ScTi4N4 [I4/m, No. 87], double counting: following, bands: r2scan, kelvin: 600, wavelength: 5000
functional: r²SCAN+DMFT at 600 K with no U on the anions, paramagnetic, from the conductivity under 0.5 eV
ħω_p (DMFT, σ(ω) integrated from 0 to 0.5 eV): 4.37 eV

Na2ZnPtO4 [P2/c, No. 13], temperature: 300
functional: Boltzmann equation in the hybrid HSE06
average lattice thermal conductivity at 300 K (HSE06): 6.3 W m-1 K-1
LTC in the most thermally resistive direction at 300 K from the phonon Boltzmann equation at the HSE06 level: 4.22 W m-1 K-1
lattice thermal conductivity anisotropy ratio κ_max/κ_min at 300 K (BTE, HSE06): 2.20
average fractional linewidth Γ/ω at T = 300 K from the HSE06 phonon BTE: 2.05 %

Ca3Al3N5 [P-1]
functional: DFT (r2SCAN)
magnetization M: 0.00 μB per atom

2H-SiC, (21-30) surface plane
functional: DFT (r2SCAN)
surface formation energy: 2.83 J m-2
experimental value: SiC (hexagonal, P63mc): mean surface energy = 3 J/m²

CdSnSb2 [I-42d, No. 122]
functional: the RPA on the volume (on r²SCAN's orbitals)
equilibrium volume V_0 within the random phase approximation (RPA): 33.79 Å³ per atom

HoScOs [P-62m, No. 189], (0001) surface plane
functional: DFT (r2SCAN)
surface formation energy: 1.43 J m-2

BaTe3 [P-421m]
functional: r²SCAN+rVV10
heat of formation: -1.08 eV per atom

Ta2Ni3Se8 [Pbam, No. 55]
functional: AMSET without the carriers' screening of phonons (r²SCAN's bands fitted to HSE06's, with spin-orbit coupling)
μ_p at 300 K from AMSET: 100 cm2/V·s
AMSET power factor S²σ at optimal hole doping at 300 K: 23.4 μW/(cm K²)
p-type Seebeck coefficient S (10¹⁹ cm⁻³, 300 K, AMSET): 385 μV/K
ZT_max (p-type, T = 300 K, κ_ph assumed): 0.57
μ_h (AMSET, 300 K, second-best axis): 85 cm2/V·s
1/τ_POP (holes, pure crystal, 300 K): 19.1 per ps

beta′-As2Te3 [P21/m]
functional: r²SCAN+D4
G: 18 GPa
E: 44 GPa

Ac2MgO2 [I4/mmm, No. 139]
functional: DFT (r2SCAN)
magnetization M: 0.00 μB per atom

Ag2CdSiSeS3 [Cm, No. 8]
functional: DD-RSH-CAM with spin-orbit coupling
theoretical electronic band gap: 2.34 eV

CsTbTe4 [P4/nbm, No. 125]
functional: DFT (r2SCAN)
G: 17 GPa
E: 42 GPa

orthorhombic InS [Pnnm]
functional: phonons at Γ and the response to a field (r²SCAN+rVV10)
static relative permittivity supplied to AMSET: 15.4
effective polar phonon energy: 33 meV

AlSiP [P3m1, No. 156], donors: 5, acceptors: 5, bias: 0.3
functional: HSE06 with spin-orbit coupling
theoretical excess of the smallest direct bandgap over the fundamental bandgap: 1.04 eV
n-side electron DOS mass: 0.97 m₀

Y2MnFeO6 [P21/c, No. 14], temperature: 300, grain: 50
functional: r²SCAN+U
remark: without scattering by spins
lattice thermal conductivity along the most conductive direction at 300 K (BTE, r2SCAN+U): 6.09 W m-1 K-1
average lattice thermal conductivity of the isotopically pure crystal at 300 K (BTE, r2SCAN+U): 5.84 W m-1 K-1
lattice thermal conductivity along the a axis at 300 K from the Boltzmann transport equation with r2SCAN+U: 5.87 W m-1 K-1
lattice thermal conductivity along the b axis at 300 K (BTE, r2SCAN+U): 6.09 W m-1 K-1
c-axis lattice thermal conductivity at 300 K from the Boltzmann transport equation with r2SCAN+U: 5.54 W m-1 K-1

1T-TiS2
functional: vdW-DF3-opt2
ρ: 3.34 g/cm^3
ΔE vs. competing phases: -17 meV/atom
total DOS at the Fermi energy: 0.16 per eV per atom
experimental value: density = 3.28 g/cm³

Sr2Sb2O7 [Imma]
functional: HSE06 with spin-orbit coupling where it matters, at 300 K
n-type DOS effective mass m_d* at the HSE06 level: 0.33 m₀

Ba3MgNb2O9 [P-3m1, No. 164]
functional: DFT (r2SCAN)
a-axis lattice thermal conductivity at 300 K (r2SCAN, phonon BTE): 5.31 W m-1 K-1
BTE-calculated b-direction phonon thermal conductivity κ_ph at 300 K in r2SCAN: 5.31 W m-1 K-1
lattice thermal conductivity along the c axis at 300 K (BTE, r2SCAN): 4.87 W m-1 K-1
phonon MFP at 50% of cumulative κ_L at 300 K from the Boltzmann transport equation with r2SCAN: 33.8 nm
mean κ_lat at 300 K with no phonon–isotope scattering (r2SCAN phonon BTE): 5.18 W m-1 K-1
four-phonon scattering fraction for heat-carrying modes at 300 K from the Boltzmann transport equation with r2SCAN: 6.0 %

chalcopyrite CuBS2
functional: phonons at Γ and the response to a field (r²SCAN)
static relative permittivity supplied to AMSET: 9.1
effective polar phonon energy: 65 meV

BaSr3Zr4Se12 [Pm, No. 6]
functional: DFT (r2SCAN)
mean atomic volume: 26.6 Å³ per atom

La9Co2In3 [P-3m1, No. 164]
functional: r²SCAN, with independent particles
optical constant k of the film at 193 nm: 2.08
film n at 193 nm: 0.65

orthorhombic CaBi2Nb2O9
functional: hybrid DFT (HSE06)
theoretical electronic band gap: 4.02 eV
experimental value: band gap = 3.46 eV (powder, UV-visible absorption edge)

BeSnAsP [Cc, No. 9]
functional: G0W0@r²SCAN
G₀W₀ onset energy for fast impact ionization by hot electrons: 5.47 eV
theoretical G₀W₀ bandgap E_g entering the impact ionisation rates: 1.57 eV
fast impact ionisation onset E_onset for holes (G₀W₀): 4.7 eV
one-shot GW lifetime of electrons 15 eV above the bottom of the conduction band: 0.53 fs

TbInO3 [P63cm, No. 185]
functional: DFT (r2SCAN)
phonon thermal conductivity κ_ph in the direction where it is highest, from the Boltzmann equation with r2SCAN at 300 K: 14.29 W m-1 K-1
r2SCAN isotope effect P = (κ_pure − κ_nat)/κ_nat on the lattice thermal conductivity at 300 K: 0.04 %